Calculated properties

Within HSE, trigonal Cu₂In₃ [P3̄m1] (remark: without LO-TO splitting) is found to have a highest zone-center phonon of 166 cm-1.
Within optPBE-vdW, zinc-blende boron phosphide (-2% uniaxial strain along [110]) is found to have a volume of 11.7 Å³/atom. In the lab, unstrained BP (F-43m) shows a volume of 11.68 Å³/atom (diffraction).
Within SOGGA, monoclinic V₂MoTe₆ [C2/m] (-2.25% uniaxial strain along [010]) is found to have a calculated band gap of 0.00 eV.
Within LDA, cubic Hf₃InB [Pm3̄m] is found to have a volume of 18.4 Å³/atom.
Within r²SCAN, orthorhombic Nb₂TaMo [Pmmm] (on the lattice of Nb2WMo) is found to have a density of states within about 0.2 eV of the Fermi level of 1.095 states/eV per atom and a mean Fermi velocity of 5.626 10⁵ m/s.
Within PET-OMat-S (machine-learned potential), trigonal Ni₉GaGe₂ [P3̄m1] is found to have a shear modulus (Hill average) of 83.82 GPa, a Young's modulus (Hill average) of 218.6 GPa, a highest zone-centre vibration of the computed cell of 283.7 cm⁻¹, an energy of mixing from Ni3Ge and Ni3Ga in the Pm-3m structure of -2.804 meV/atom, a Poisson's ratio (Hill average) of 0.304 and a longitudinal speed of sound in a polycrystal of 5.736 km/s.
Within OFR2, SrMgCd2Zn2 [P-3m1] is found to have a density of states within about 0.2 eV of the Fermi level of 0.435 states/eV per atom.
hexagonal Pd₃Ir₃GeSi₂ [P6̄] (on the lattice of Pd3Ni3GeSi2) was studied in r²SCAN, where its mean distance to the nearest neighbour equals 2.366 Å and its mean distance from the Ir site to its 4 nearest neighbours equals 2.341 Å.